First-principles data

When a neutral As antisite on the Ga site (site 2 of 3) in triclinic AlGa3In3As7 (#1) (28-atom host supercell) is calculated with HSE06, the theoretical largest energy gap near the Fermi level is 0.240 eV and the theoretical electronic gap between occupied and empty levels is 0.240 eV.

When monoclinic GdH2O2Cl (#11) is calculated with HSE06, the theoretical largest energy gap near the Fermi level is 6.126 eV, the theoretical electronic gap between occupied and empty levels is 6.126 eV and the maximum spin magnetic moment on a single atom is 6.851 μB.

When triclinic MoO3 (#1) is calculated with DD-RSH-CAM, the theoretical largest energy gap near the Fermi level is 3.803 eV and the theoretical electronic gap between occupied and empty levels is 3.803 eV. In experiments on MoO3 (orthorhombic alpha-MoO3, Pnma), the band gap is 3.2 eV.

When monoclinic Cd3AsI3 (#6) is calculated with r²SCAN, the theoretical largest energy gap near the Fermi level is 1.400 eV and the theoretical electronic gap between occupied and empty levels is 1.400 eV.

We ran r2SCAN+rVV10 on a Hg substitutional on Ga (site 2 of 2) in beta-Ga2Se3 (1/20 substitution) and found that its theoretical largest energy gap near the Fermi level is 1.369 eV and its theoretical electronic gap between occupied and empty levels is 0.034 eV. In experiments on undoped Ga2Se3 (β, Cc), the band gap is 1.98 eV (300 K, indirect, optical absorption).

When a Si substitutional on In in monoclinic Ga3InP3Sb (#6) (1/4 substitution) is calculated with HSE06, the theoretical largest energy gap near the Fermi level is 0.602 eV and the theoretical electronic gap between occupied and empty levels is 0.000 eV.

We ran MS-B86bl on monoclinic Al8As7Sb (#8) and found that its theoretical largest energy gap near the Fermi level is 1.291 eV and its theoretical electronic gap between occupied and empty levels is 1.291 eV.

When a Pd substitutional on Ag (site 4 of 4) in monoclinic CdAg4Ge2S7 (#9) (1/8 substitution) is calculated with DD-RSH-CAM, the theoretical largest energy gap near the Fermi level is 2.186 eV, the theoretical electronic gap between occupied and empty levels is 2.186 eV, the cell spin magnetic moment is 1 μB and the maximum spin magnetic moment on a single atom is 0.670 μB.

We ran HSE06 on stannite-type SnZnAg2S4 and found that its theoretical largest energy gap near the Fermi level is 1.381 eV and its theoretical electronic gap between occupied and empty levels is 1.381 eV.

We ran HSE06 on a neutral N monovacancy (2-fold site) in tetragonal Cs2N3Br (#127) (24-atom host supercell) and found that its theoretical largest energy gap near the Fermi level is 3.760 eV, its theoretical electronic gap between occupied and empty levels is 1.372 eV, its cell spin magnetic moment is 1 μB and its maximum spin magnetic moment on a single atom is 0.184 μB.

When an Al substitutional on Ga in rock-salt GaN (#225) (Al doping level: 12.5%) is calculated with HISS, the theoretical largest energy gap near the Fermi level is 2.877 eV and the theoretical electronic gap between occupied and empty levels is 2.877 eV. As measured, undoped GaN (wurtzite, P63mc) has a band gap of 3.45 eV (298 K).

We ran DD-r2SCANH on cubic Mg2SiO4 (#227) and found that its theoretical largest energy gap near the Fermi level is 9.204 eV and its theoretical electronic gap between occupied and empty levels is 9.204 eV. As measured, Mg2SiO4 (forsterite, olivine, Pnma) has a band gap of 8.8 eV (approximate).

When monoclinic ZrO2 (#14) is calculated with TASK, the theoretical largest energy gap near the Fermi level is 4.974 eV and the theoretical electronic gap between occupied and empty levels is 4.974 eV. Experiment gives ZrO2 (P21/c) a band gap of 5.5 eV.

When monoclinic Ge5Si7 (#3) is calculated with HSE06, the theoretical largest energy gap near the Fermi level is 1.083 eV and the theoretical electronic gap between occupied and empty levels is 1.083 eV.

When orthorhombic AlNaP2S6 (#43) is calculated with HSE06, the theoretical largest energy gap near the Fermi level is 3.706 eV and the theoretical electronic gap between occupied and empty levels is 3.706 eV.

We ran HSEsol on neutral interstitial S in orthorhombic AuLaS2 (#57) (32-atom host supercell) and found that its theoretical largest energy gap near the Fermi level is 1.938 eV and its theoretical electronic gap between occupied and empty levels is 1.938 eV.